Measurements on unstrained PbCl2 (orthorhombic, Pnma) find a band gap of 4.86 eV (5 K, from n=1 and n=2 excitons, assumed hydrogenic, exciton series). Within GLLB-SC, cotunnite (PbCl₂) (Pnma, #62) (sheared by +1.5% between the [010] and [100] axes) is found to have a calculated smallest direct gap of 6.469 eV.
Within HSE06 hybrid DFT, MgAgZn₂Se₄ (P1, #1) (remark: doubtful: it includes the strain energy of another functional's geometry) is found to have an energy relative to the I-42m order of -10.74 meV/atom.
Within GFN1-xTB (tight binding), PtNb₂S₆ (C2/m, #12) (-1.2% biaxial strain parallel to (001)) is found to have a calculated band gap of 0.00 eV.
Within HSE06 hybrid DFT, double perovskite LiLa₂NbO₆ is found to have a shortest distance from La to its first shell of neighbours of 2.379 Å and a longest distance from La to its first shell of neighbours of 2.828 Å.
Within MN12-SX, Cs₂HgS₂ (C2/m, #12) is found to have a calculated smallest direct gap of 2.459 eV.
Within r2SCAN meta-GGA, ZrV₂WN₂ (I4̄m2, #119) is found to have a volume of 11.8 Å³/atom.
SnC9Si2 (P-4m2) (+3.6% uniaxial strain along [110]) was studied in PET-MAD-S 1.6 (machine-learned potential), where its volume equals 8.7 Å³/atom.
In the lab, C24H16 (P21) shows an optical gap of 2.21 eV (film, UV-vis absorption onset). C24H16 (P21) was studied in HSE06+D3(BJ), where its calculated band gap equals 1.61 eV.
Within PBEsol+D3(BJ), SrAu₂F₁₂ (P4̄m2, #115) is found to have a calculated band gap of 1.92 eV.
SrCrF₄ (I4/mcm, #140) (moments aligned ferromagnetically) was studied in LDA+U, where its net moment equals 0.67 μB/atom.
Within r2SCAN+SOC, RuPt₄Ni₃ (I4/mmm, #139) is found to have a net moment of 0.60 μB/atom.
Within r2SCAN meta-GGA, Sn₃CGe₂ (P4̄m2, #115) (-0.75% strain applied along the [001] axis) is found to have a mean transverse strain of 0.228 %.
ScPt₅P (P4/mmm, #123) was studied in DFT (PBEsol), where its volume equals 15.3 Å³/atom.
Within MACE-MPA-0 (machine-learned potential), B4BiAsSb2 (Amm2) is found to have a shear modulus (Hill average) of 47.29 GPa, a Young's modulus (Hill average) of 122.7 GPa, a Poisson's ratio (Hill average) of 0.297, a longitudinal speed of sound in a polycrystal of 4.964 km/s, a transverse speed of sound in a polycrystal of 2.668 km/s and an elastic Debye temperature of 339.5 K.
Within DFT-LDA, Ge₃As₂Sb (C2/m, #12) (remark: doubtful: it includes the strain energy of another functional's geometry) is found to have an energy of formation of 0.03 eV/atom.
Ni₃AgSn₂Bi (Cm, #8) was studied in DFT (PBEsol), where its density of states within about 0.2 eV of the Fermi level equals 0.524 states/eV per atom.
Fe₃GaIn₂ (P4/mmm, #123) was studied in HSE06 hybrid DFT, where its largest spin moment on one atom equals 2.876 μB.
Gd2Rh3Al (R-3m) was studied in DFT (PBEsol), where its elastic constant C13 equals 99.66 GPa, its elastic constant C33 equals 245.4 GPa, its elastic constant C44 equals 29.06 GPa, its largest spin moment on one atom equals 6.936 μB, its Poisson's ratio (Hill average) equals 0.337 and its longitudinal speed of sound in a polycrystal equals 4.484 km/s.
Within r2SCAN meta-GGA, CaInSn (P6₃/mmc, #194) (pressurized to 1 GPa) is found to have a volume of 26.3 Å³/atom.
Hf₂Ti₄NiSb (Pm, #6) (+1.6% biaxial strain parallel to (100)) was studied in DFT (PBEsol), where its volume equals 17.4 Å³/atom.
Within HSE06+D3(BJ), Mo₃S₄Se₂ (P3m1, #156) (remark: doubtful: it includes the strain energy of another functional's geometry) is found to have an energy of formation of -0.92 eV/atom.
Al₄As₃N (Pm3̄m, #221) was studied in DFT (PBEsol), where its calculated band gap equals 0.00 eV.
Within PBEsol+DMFT, TiPdAu (I4mm, #107) (-3% strain applied along the [110] axis) is found to have a largest lasting moment of a d shell in the paramagnet of 0.144 μB, a largest instantaneous moment of a d shell of 1.609 μB and a mass enhancement of the quasiparticles of 1.162.
Mn₂Fe₃Pt₂Co (Pmm2, #25) was studied in DFT (PBEsol) (remark: doubtful), where its net moment equals 2.19 μB/atom.
Within PET-OMAD-S (machine-learned potential), Y₃ZrRh₄ (P4/mmm, #123) (remark: without LO-TO splitting) is found to have a top optical phonon of 215 cm-1.
Mg₂ZrCu₄Ge (P4/mmm, #123) was studied in HSE06 hybrid DFT, where its energy of formation equals -0.04 eV/atom.
Within PBEsol+D3(BJ), Ba2SrS3 (P-3m1) is found to have a volume of 29.1 Å³/atom.
MgMn₂Sn₂O₅ (Cm, #8) was studied in HISS (remark: not the ground state), where its calculated band gap equals 2.07 eV.
BiVH₆ (R3̄, #148) was studied in r2SCAN meta-GGA (remark: doubtful), where its density equals 4.899 g/cm³, its lattice constant a equals 4.840 Å and its lattice constant c equals 13.33 Å.
BaRhSi (P213) (-3% biaxial strain in the (110) plane) was studied in DFT-LDA, where its density of states within about 0.4 eV of the Fermi level equals 0.677 states/eV per atom.
Ga₉SnBi₂ (P4/mmm, #123) was studied in DFT (PBEsol), where its volume equals 21.4 Å³/atom.
rutile VO₂ (FM configuration) was studied in DFT (PBEsol), where its largest spin moment on one atom equals 1.011 μB, its density of states within about 0.4 eV of the Fermi level equals 0.546 states/eV per atom and its spin polarisation near the Fermi level equals 69.58 %.